Calculated properties

Formula & Space group & Case & experiment & Method & Remark & Result \\
\hline
ScSb3Se6 & R3m & - & - & r2SCAN0 & - & theoretical E$_g$ (direct) 1.394 eV \\
L12 CrPd$_3$ & Pm$\bar{3}$m, no. 221 & uniaxial [001] strain of -1.5% & - & LDA & - & volume per atom 13.7 Å^3/atom \\
La$_2$NiPdMn$_2$Ge$_4$ & C222, no. 21 & - & - & PBEsol & - & total magnetic moment per atom 0.70 μB per atom \\
WPt$_4$Al$_3$ & P4/mmm, no. 123 & - & - & optB88-vdW & - & E$_f$ -0.71 eV/atom \\
MgTiPtZn & F-43m & - & - & HSE12s & - & theoretical band-gap energy 0.00 eV \\
Li$_2$Ni$_3$Si & R$\bar{3}$m, no. 166 & - & - & r2SCAN+rVV10 & - & E$_f$ -0.27 eV/atom \\
Ba4Ta2O9 & P63/m & - & volume 17.83 Å³/atom (diffraction) & PBEsol & - & volume per atom 17.4 Å^3/atom \\
Rh$_4$Ga$_3$Ge & P4/mmm, no. 123 & - & - & r²SCAN & - & density of states within about 0.2 eV of the Fermi energy 0.359 states/eV per atom; Voigt–Reuss–Hill shear modulus 56.12 GPa; Young's modulus (Voigt–Reuss–Hill average) 154.3 GPa; elastic stiffness c11 327.2 GPa; elastic stiffness c12 101.2 GPa; elastic stiffness c13 186.3 GPa \\
YZrIn2 & Fm-3m & - & - & HISS & without LO-TO splitting & highest optical phonon frequency at Γ 167 cm^-1 \\
TiRuCoGa & F$\bar{4}$3m, no. 216 & at a pressure of 8 GPa & - & PBEsol & - & volume per atom 12.4 Å^3/atom \\
CaBi2ZrO6 & R3 & - & - & LDA & - & volume per atom 14.5 Å^3/atom \\
NaGaAs & C2/m, no. 12 & - & - & BLYP+D3(BJ) & - & theoretical band-gap energy 0.25 eV \\
Ga$_4$As$_2$PSb & I$\bar{4}$, no. 82 & - & - & r²SCAN & - & E$_f$ -0.39 eV/atom \\
Li$_2$MgGeTe$_4$ & I$\bar{4}$, no. 82 & - & - & r²SCAN & - & lowest zone-centre optic mode frequency (negative when imaginary) 45.12 cm^-1; average ε$_∞$ 6.072; n$_∞$ (orientational average) 2.464 \\
ordered ZnSe$_{0.5}$Te$_{0.5}$ & R3m, no. 160 & - & - & r²SCAN & - & mean κ$_{lat}$ (T = 300 K) 11.79 W m-1 K-1; phonon thermal conductivity perpendicular to the c-axis at 300 K 11.89 W m-1 K-1; lattice contribution to the c-axis thermal conductivity at 300 K 11.59 W m-1 K-1; directionally averaged lattice thermal conductivity at 300 K without isotope scattering 12.35 W m-1 K-1 \\
ZrSc$_2$Al$_9$ & P$\bar{3}$m1, no. 164 & - & - & PET-OMAD-S (machine-learned potential) & - & B$_0$ 88 GPa \\
NaBrF$_2$ & P6$_3$/mmc, no. 194 & uniaxial [0001] strain of -0.5% & - & PBEsol & - & lowest zone-centre optic mode frequency (negative when imaginary) -33.84 cm^-1; average ε$_∞$ 2.440; n$_∞$ (orientational average) 1.562 \\
In3AlAs4 & R3m & +2.4% uniaxial strain along [11-20] & - & LDA & - & volume per atom 26.4 Å^3/atom \\
Sr$_2$MgCu & Cmmm, no. 65 & - & - & r²SCAN & - & unit-cell edge length a 5.450 angstrom; lattice parameter b 5.442 angstrom; cell length c 8.423 angstrom; density 3.497 g/cc; average nearest-neighbor distance 3.361 angstrom; average bond length from Cu to its 8 closest atoms 3.275 angstrom \\
Cs$_2$LiAg$_3$F$_6$ & C2, no. 5 & - & - & PBEsol & - & effective mass of electrons 0.50 m_0 \\
3R-NbSe$_2$ & R3m, no. 160 & - & - & HSE06+D3(BJ) & - & density of states within about 0.2 eV of the Fermi energy 0.676 states/eV per atom; ⟨v$_F$⟩ 3.356 10⁵ m/s \\
Cu2GaAlTe4 & I-42m & - & - & PBEsol & without LO-TO splitting & highest optical phonon frequency at Γ 319 cm^-1 \\
LaThN$_2$I & P2$_1$/m, no. 11 & at a pressure of 2 GPa & - & SevenNet-0+D3(BJ) (machine-learned potential) & without LO-TO splitting & highest optical phonon frequency at Γ 586 cm^-1 \\
LiTaIrAl & F-43m & - & - & HLE17 & doubtful: the gap is so narrow that the bands may be inverted & hole effective mass m$_h$* harmonically averaged over directions 0.252 m_0 \\
S & C222$_1$, no. 20 & +1.5% (001) biaxial strain & - & HSE06+D3 & - & theoretical E$_g$ (direct) 2.994 eV; energy difference ΔE with respect to the unstrained lattice 0.198 meV/atom; direction-averaged in-plane stress σ$_{ip}$ (positive for tension) 0.150 GPa \\
Ti$_5$Ir & Cmmm, no. 65 & - & - & SevenNet-l3i5 (machine-learned potential) & - & E$_f$ -0.36 eV/atom \\
DyAg3Ga2 & P6/mmm & in the DyCu3Ga2 lattice & - & PBEsol & doubtful & density of states within about 0.2 eV of the Fermi energy 1.399 states/eV per atom; electron spin polarization in an energy window around E$_F$ -71.54 % \\
MgSnO3 & P21/m & -3% biaxial strain in the (001) plane & - & MACE-MPA-0+D3(BJ) (machine-learned potential) & - & volume per atom 13.3 Å^3/atom \\
ReSn4 & I4/mmm & - & - & HSE12s & - & theoretical band-gap energy 0.00 eV \\
SnHfO$_3$ & P2$_1$/m, no. 11 & - & - & TPSS & - & volume per atom 14.5 Å^3/atom \\
NaAgYInI$_6$ & R3, no. 146 & - & - & r²SCAN & - & volume per atom 39.9 Å^3/atom \\
InGaTe$_2$S & Cm, no. 8 & - & - & MACE-MPA-0+D3(BJ) (machine-learned potential) & - & Voigt–Reuss–Hill shear modulus 12.16 GPa; Young's modulus (Voigt–Reuss–Hill average) 31.85 GPa; maximum phonon frequency at Γ (simulation cell) 306.8 cm^-1; energy relative to the composition-weighted average of InGaS$_3$ and InGaTe$_3$ in their Cmc21 forms 43.79 meV/atom; Poisson's ratio from the Hill-averaged bulk and shear moduli 0.310 \\